## KCuS4 (C2/c)
DFT-HSE06 results
computed E_g: 2.6 eV

## Ni2GeTe (P3m1)
DFT-r2SCAN results
average volume per atom: 17 A^3/atom

## Sc2VO4(PO4) (I-4m2)
GW (G0W0 from r²SCAN) results
computed E_g: 5.4 eV
expt.: ScV0.5P0.5O4 (alloy, I41/amd): band gap = 3.46 eV (295 K, diffuse reflectance)

## (110) TiWO5 surface (Cc)
DFT-r2SCAN results
specific surface energy: 0.5 J m-2